Simulation summary

Crystal & Symmetry & System & Functional & Remark & Result & measured \\
\hline
ZrMo2SiC4 & P3m1 & -0.5% biaxial strain in the (11-20) plane & r²SCAN & - & a-axis lattice constant 3.422 Å; length of lattice vector c 10.09 Å; mass per unit volume 5.803 g/cc; mean nearest-neighbour (NN) spacing 1.981 Å; minimum first-shell coordination distance d_min of Zr 2.130 Å; d_max from Zr to its first coordination shell 2.348 Å & - \\
C7BrF4N & Pna2_1 & at 1 GPa & PET-OMAD-S+D3(BJ) (machine-learned potential) & - & cell volume per atom 13 Å3/atom & C7BrF4N (Pna21) at ambient pressure: volume = 14.34 Å³/atom (180 K, diffraction) \\
1T-SnSe2 & - & +1.5% biaxial strain in the (10-10) plane & HSE06+D3 & - & electron band mass 0.38 m0 & unstrained SnSe2 (trigonal, P-3m1): electron mass = 2.9 m_e (density-of-states) \\
ordered Cd0.25Mg0.5Zn0.25S & P3m1 & P3m1 order with 30% unlike pairs & revTPSS & doubtful: it includes the strain energy of another functional's geometry & energy measured from that of the P3m1 ordering with an unlike-pair fraction of 20% -0.233 meV atom⁻¹ & - \\